Calculated properties

Formula & Space group & System & experimental value & Theory & Remark & Maximum zone-center phonon frequency (no LO-TO splitting) [cm⁻¹] \\
\hline
In2GaAlO6 & P-6m2 & - & - & SevenNet-l3i5 (machine-learned potential) & without LO-TO splitting & 678 \\
GeZr2O6 & C222 & - & - & rigid-ion Morse (force field) & without LO-TO splitting & 1044 \\
ZrPCl & P3m1, #156 & under biaxial strain of +2.4% in the (0001) plane, other dimensions fixed & - & LDA & without LO-TO splitting & 345 \\
zirconium germanate & I-4m2, #119 & 4 GPa & ZrGeO4 (I41/a) at ambient pressure: highest zone-centre phonon 802 cm⁻¹ (powder, Raman spectroscopy) & PBEsol & without LO-TO splitting & 742 \\
ordered CoGe$_{0.25}$Si$_{0.75}$ & R3, #146 & - & - & GFN1-xTB (tight binding) & without LO-TO splitting & 412 \\
sulvanite Cu3NbS4 & P-43m & -1% uniaxial strain along [001] & unstrained Cu3NbS4 (P-43m): highest zone-centre phonon 440 cm⁻¹ (infrared reflectivity) & MACE-MPA-0 (machine-learned potential) & without LO-TO splitting & 409 \\
wurtzite boron nitride & - & uniaxially strained by +1.2% along [1-100] & unstrained BN (hexagonal, AA' stacking, P63/mmc): highest zone-centre phonon 1367 cm⁻¹ (infrared spectroscopy) & PBE & without LO-TO splitting & 1104 \\
InAlO3 & R3c & - & - & PBEsol & without LO-TO splitting & 668 \\
cadmium metaarsenate & P-31m, #162 & at the lattice parameters of MnAs$_2$O$_6$ & - & PET-OMat-S (machine-learned potential) & without LO-TO splitting & 741 \\
CdCu$_3$O$_4$ & Cm, #8 & - & - & PET-OMat-S (machine-learned potential) & without LO-TO splitting & 458 \\
Pb$_3$CdTe$_4$ & R-3m, #166 & - & - & GFN1-xTB (tight binding) & without LO-TO splitting & 162 \\
Al6PAs5 & P3m1 & - & - & SevenNet-l3i5 (machine-learned potential) & without LO-TO splitting & 414 \\
ordered Mg$_{0.25}$Hg$_{0.25}$Zn$_{0.5}$ & Fm-3m, #225 & - & - & PET-OMat-S (machine-learned potential) & without LO-TO splitting & 181 \\
SnZnTe2 & - & sheet, +1.5% biaxial strain in its plane & - & PBE & without LO-TO splitting & 189 \\
ordered TiGa$_{0.5}$Al$_{0.5}$ & P4/mmm, #123 & - & - & MACE-MPA-0 (machine-learned potential) & without LO-TO splitting & 285 \\
bismuth triiodide & - & two-dimensional (2D) nanosheet & - & PBE & without LO-TO splitting & 142 \\
SnGeO4 & Cmmm & - & - & PET-MAD-S 1.6 (machine-learned potential) & without LO-TO splitting & 803 \\
LaGa$_2$ & P6/mmm, #191 & ε$_{biax}$ = +0.75% in the (0001) plane & - & PBEsol & without LO-TO splitting & 241 \\
tetragonal CaO2 & I4/mmm & - & - & PBE & without LO-TO splitting & 866 \\
Sc$_5$InN$_6$ & P4/mmm, #123 & - & - & vdW-DF-cx & without LO-TO splitting & 643 \\
Mo2SSe3 & - & sheet, +1.5% biaxial strain in its plane & - & GFN1-xTB (tight binding) & without LO-TO splitting & 349 \\
ordered GaTe$_{0.5}$Se$_{0.5}$ & P-6m2, #187 & - & - & r2SCAN+D3(BJ) & without LO-TO splitting & 299 \\
BiSbCl$_6$ & - & two-dimensional (2D) nanosheet & - & PBEsol & without LO-TO splitting & 264 \\
AlGaN2 & P4/mmm & +0.5% uniaxial strain along [110] & - & PBE+D3(BJ) & without LO-TO splitting & 651 \\